Calculated properties

With r²SCAN shifted to the HSE06 gap, we obtain for Ca2Ir3O8 (C2/m) a direct-transition absorption coefficient α(589 nm) of 42 per μm.
With G0W0@r²SCAN, plus r²SCAN's shift by spin-orbit coupling, we obtain for sulvanite Cu3VS4 (P-43m) (on the r2SCAN structure) a theoretical E<sub>g</sub>^dir of 2.25 eV.
Calculations on MgCoIrAl (F-43m) with r²SCAN with spin–orbit coupling yield an orbital moment μ<sub>L</sub> of Co with magnetisation parallel to [1 −1 1] of 0.025 μ_B and an orbital moment μ<sub>L</sub> of Co with magnetisation parallel to [110] of 0.022 μ_B.
With r²SCAN+rVV10, we obtain for the P6<sub>3</sub>/mmc NiSb(0001)/Im-3m W(111) interface (remark: the work of separation and contact potential missed their lab checks) a work of interfacial separation of 3.95 J/m².
With r²SCAN, we obtain for intermetallic Ti<sub>2</sub>NiPt (Pmmn) an electric field gradient (EFG) V<sub>zz</sub> at platinum nuclei of 26.9 ×10²¹ V/m² and an EFG asymmetry (Pt) of 0.12.
Calculations on intermetallic NbNi<sub>14</sub>Sn (P4/mmm) with r²SCAN with spin–orbit coupling yield a magnetocrystalline anisotropy constant of 0.022 MJ/m³ and a MAE of 0.0063 meV per magnetic atom.
With r²SCAN with spin–orbit coupling, we obtain for intermetallic VCoNi<sub>14</sub> (Amm2) a V orbital magnetic moment (spin quantization axis along c) of -0.016 μ_B.
With HSE06, we obtain for the Sn 3d5/2 XPS peak of chalcopyrite cadmium tin arsenide a binding energy below the Fermi energy of 482.87 eV.
With HSE06 with spin–orbit coupling, we obtain for the tungsten molybdenum sulfide W<sub>3</sub>MoS<sub>8</sub> (P-6m2) a c-axis electrical conductivity per relaxation time σ/τ of the undoped material at 600 K of 2.4e-06 ×10¹⁸ per Ω m s.
Calculations on FeCo7Ir2 (P-1) with r²SCAN yield an electric field gradient (EFG) V<sub>zz</sub> at iridium nuclei of -1.40 ×10²¹ V/m², an EFG asymmetry (Ir) of 0.79, a magnitude of the Ir quadrupole coupling constant of 27.5 MHz and a highest ν<sub>NQR</sub>(Ir) of 15.1 MHz.
Calculations on intermetallic In<sub>5</sub>Bi<sub>3</sub> (I4/mcm) with r²SCAN+rVV10 yield an energy of the lowest-lying plasmon of 11.97 eV.
Calculations on the nickel chromium sulfide NiCr<sub>2</sub>S<sub>4</sub> (C2/m) with r²SCAN yield a Néel transition temperature of 157 K, a mean-field ordering temperature of 254 K and a bandwidth of the spin-wave dispersion of 70 meV. Experimentally, it has a Néel temperature of 180 K (by neutron diffraction, on a powder).
With r²SCAN with HSE06 band edges, we obtain for the O vacancy in Cd<sub>4</sub>OS<sub>3</sub> (Pmn2<sub>1</sub>) (in the growth that favours it most) (remark: further charges may be stable) a charge-state +2 formation energy (E<sub>F</sub> at the VB maximum) of -1.42 eV, a charge-state +1 formation energy (E<sub>F</sub> at the VB maximum) of -0.01 eV and a charge-state 0 formation energy (E<sub>F</sub> at the VB maximum) of 0.51 eV.
Calculations on the magnesium rhodium fluoride MgRhF<sub>6</sub> (P312) with r²SCAN yield a Mg RMS displacement per axis at 0 K of 0.052 angstrom, a Rh RMS displacement per axis at 0 K of 0.033 angstrom and a F RMS displacement per axis at 0 K of 0.062 angstrom.
Calculations on intermetallic TaNiIrGa (I-4m2) with r²SCAN yield an electric field gradient (EFG) V<sub>zz</sub> at iridium nuclei of -4.63 ×10²¹ V/m², an EFG asymmetry (Ir) of 0.00, a magnitude of the Ir quadrupole coupling constant of 91.3 MHz and a highest ν<sub>NQR</sub>(Ir) of 45.7 MHz.
Calculations on Bi4Au3O12 (Im-3) with r²SCAN yield a magnitude of the Au quadrupole coupling constant of 198 MHz and a highest ν<sub>NQR</sub>(Au) of 99.7 MHz.
With r²SCAN, we obtain for intermetallic V<sub>3</sub>NiIr<sub>2</sub> (Cmmm) a Θ<sub>CW</sub> of 95 K.
With r²SCAN, we obtain for the 193Ir Mössbauer spectrum of scandium iridium silver carbide Sc<sub>2</sub>IrAgC (P4/mmm) an Ir quadrupole splitting of -9.12 mm/s, an electric field gradient (EFG) V<sub>zz</sub> at iridium nuclei of -59.2 ×10²¹ V/m² and an EFG asymmetry (Ir) of 0.00.
Calculations on the Bi vacancy in magnesium bismuth nitride Mg<sub>3</sub>BiN (Pm-3m) with DD-RSH-CAM yield a (+1/+2) thermodynamic transition level above the valence band edge of 0.33 eV, a (+1/+2) thermodynamic transition level below the conduction band edge of 0.79 eV, a (0/+1) thermodynamic transition level above the valence band edge of 1.12 eV and a (0/+1) thermodynamic transition level below the conduction band edge of 0.00 eV.
Calculations on cubic Laves phase Ir<sub>2</sub>Nd with r²SCAN yield an electric field gradient (EFG) V<sub>zz</sub> at iridium nuclei of -22.4 ×10²¹ V/m², an EFG asymmetry (Ir) of 0.00, a magnitude of the Ir quadrupole coupling constant of 443 MHz and a highest ν<sub>NQR</sub>(Ir) of 221 MHz.
Calculations on the 197Au Mössbauer spectrum of intermetallic RhAu<sub>2</sub>Zn<sub>2</sub> (Cmmm) with r²SCAN yield an Au quadrupole splitting of 1.82 mm/s, an electric field gradient (EFG) V<sub>zz</sub> at gold nuclei of 15.0 ×10²¹ V/m² and an EFG asymmetry (Au) of 0.94.
With r²SCAN, we obtain for the 193Ir Mössbauer spectrum of intermetallic Ir<sub>2</sub>In<sub>9</sub> (P2<sub>1</sub>/c) an Ir quadrupole splitting of 0.73 mm/s, an electric field gradient (EFG) V<sub>zz</sub> at iridium nuclei of 4.52 ×10²¹ V/m² and an EFG asymmetry (Ir) of 0.56.
With r²SCAN, we obtain for Pd2Cu5Au2 (C2/m) a magnitude of the Au quadrupole coupling constant of 57.3 MHz and a highest ν<sub>NQR</sub>(Au) of 32.2 MHz.
With r²SCAN with HSE06 band edges, we obtain for antisite Sn on the Ba sublattice in barium tin oxide BaSn<sub>2</sub>O<sub>3</sub> (C2/c) (in the growth that favours it most) (remark: further charges may be stable) a formation energy for E<sub>F</sub> in the middle of the band gap of 0.84 eV.
Calculations on the barium magnesium bismuth antimonide Ba<sub>2</sub>MgBiSb (Cmc2<sub>1</sub>) with r²SCAN with spin–orbit coupling (remark: The undoped crystal's own electrons and holes change the coefficient by 10 μV/K or more up to 10¹⁸ per cm³ at 900 K, and the second set's often at heavier doping and lower temperature too. Those values hang on the gap, and on giving electrons and holes the same relaxation time. r2SCAN usually makes a gap too narrow. HSE06 gives these bands a gap of 0.82 eV) yield a S (undoped, τ ∝ 1/DOS, 300 K) of -197 uV/K.
Calculations on free holes in zinc telluride (P6<sub>3</sub>mc) with HSE06 with spin–orbit coupling yield a Seebeck coefficient S at T = 300 K and doping concentration 1e+18 cm⁻³ of 449 uV/K, a Seebeck coefficient S at T = 300 K and doping concentration 1e+19 cm⁻³ of 255 uV/K and a Seebeck coefficient S at T = 300 K and doping concentration 1e+20 cm⁻³ of 92 uV/K.
Calculations on As replacing Ge in α-cristobalite germania (P4<sub>1</sub>2<sub>1</sub>2) (in the growth that favours it most) with r²SCAN with HSE06 band edges yield a charge-state 0 formation energy (E<sub>F</sub> at the VB maximum) of 1.71 eV.
Calculations on the molybdenum manganese gallium carbide MoMnGaC (P6<sub>3</sub>mc) with r²SCAN with spin–orbit coupling yield a magnetocrystalline anisotropy constant of -0.61 MJ/m³ and a MAE of -0.19 meV per magnetic atom.
Calculations on the scandium iron boride ScFe<sub>3</sub>B<sub>2</sub> (P6/mmm) with r²SCAN with spin–orbit coupling yield a magnetocrystalline anisotropy constant of 0.82 MJ/m³, a MAE of 0.11 meV per magnetic atom, an anisotropy field B<sub>a</sub> of 2.5 T, a hardness parameter κ of 1.21 and a theoretical maximum energy product of 140 kJ/m³.
With r²SCAN+rVV10, we obtain for an I-42d CuAlSe<sub>2</sub>(101)/I-42d ZnGeP<sub>2</sub>(101) stack, lattice match 2 (remark: this method missed its lab check) a valence band discontinuity ΔE<sub>v</sub> (positive if higher in CuAlSe<sub>2</sub>) of -0.10 eV and a conduction band discontinuity ΔE<sub>c</sub> (positive if higher in CuAlSe<sub>2</sub>) of 0.02 eV.
With HSE06 with a spin-orbit shift, we obtain for the 2D heterostructure SnSe/BiTeI (remark: unreliable, as it has next to no gap) a theoretical bandgap of BiTeI of 0.974 eV and a theoretical bandgap of SnSe of 1.510 eV.
With r²SCAN, we obtain for a-TiO<sub>2</sub>–Bi<sub>2</sub>O<sub>3</sub>–Nb<sub>2</sub>O<sub>5</sub> (59.2 mol% TiO<sub>2</sub>, 23.2 mol% Bi<sub>2</sub>O<sub>3</sub>, 17.6 mol% Nb<sub>2</sub>O<sub>5</sub>) (remark: a learned potential made the glass) a low-frequency dielectric constant of 31.211.